Calculated properties

Hg4 S1 Se1 Te2 [#25], cell parameters taken from Cd4STe2Se / r²SCAN / mean NN distance: 2.667 Å / mean distance d_avg of the 4 nearest atoms from the Hg site: 2.724 Å
Au2 In3 Ni1 [#156] / r²SCAN / theoretical band gap: 0.00 eV
half-Heusler MnPdSb [#216], FM ordering / GGA-PBE / electronic density of states near the Fermi level (within about 0.4 eV): 0.306 states/eV per atom / spin polarization near EF: 47.48 % / maximum local spin moment: 3.936 μB [measured: MnPdSb (F-43m): ordered moment 3.95 μB (for Mn, XMCD sum rules)]
Mo1 S6 Te2 W3 [#6], biaxially strained by +1.5% in the (001) plane, cell otherwise fixed / r²SCAN+D3(BJ) / mean NN distance: 2.460 Å / shortest bond length from Mo to its first coordination sphere: 2.417 Å / maximum first-shell Mo–neighbour separation r_max: 2.712 Å
Co1 Cu1 [#123] / GGA-PBEsol / volumetric mass density: 9.253 g cm⁻³ / mean NN distance: 2.436 Å
Ag2ClBr [R-3m], -3% biaxial strain in the (0001) plane / GGA-PBE / E_strain: 4.726 meV per atom / mean biaxial stress (tension positive): -1.057 GPa
Nb3CB2 [Amm2] / PET-OMAD-S (machine-learned potential) / volume: 11.9 Å³ per atom
InGaP2 [P3m1], -1.2% biaxial strain in the (0001) plane / r²SCAN / lowest optical phonon frequency at Γ (imaginary shown as negative): 63.63 1/cm
wurtzite CuCl [P63mc], +0.8% uniaxial strain along [1-100] / revPBE / harmonic average of the effective mass of holes over crystal directions: 1.366 m0 / E_strain: 0.096 meV per atom / uniaxial normal stress (compression negative): 0.193 GPa [measured: unstrained CuCl (F-43m): hole mass 2.01 m_e (from emission band temperature shift, exciton-electron collision emission)]
TiSiO4 [Cmmm], +0.8% biaxial strain in the (001) plane / rigid-ion Morse (force field) / E_strain: 1.606 meV per atom / mean biaxial stress (tension positive): 3.359 GPa
cubic Na3PSe4 [I-43m] / PET-OMat-S (machine-learned potential) / lowest optical phonon frequency at Γ (imaginary shown as negative): 61.07 1/cm
Fe4 N1 [#221] / vdW-DF-C09 / volume: 10.3 Å³ per atom [measured: Fe4 N1 (P-43m): volume 10.89 Å³/atom (diffraction)]
Cd4 S1 Se2 Te1 [#6], biaxially strained by +2.25% in the (010) plane, cell otherwise fixed / GGA-PBEsol / mean NN distance: 2.640 Å / shortest bond length from Te to its first coordination sphere: 2.801 Å / maximum first-shell Te–neighbour separation r_max: 2.836 Å
As2 Ga5 P3 [#160], uniaxially strained by +0.5% along [0001] / CHGNet 0.3.0 (machine-learned potential) / E_strain: 0.110 meV per atom / uniaxial normal stress (compression negative): 0.320 GPa
Ba1 O6 Pb1 Sn2 [#123], +2.4% [100]/[001] shear strain / GGA-PBEsol / average electron effective mass: 0.22 m0
Gd1 Pt3 [#221] / WC / total magnetic moment per atom: 1.76 μB/atom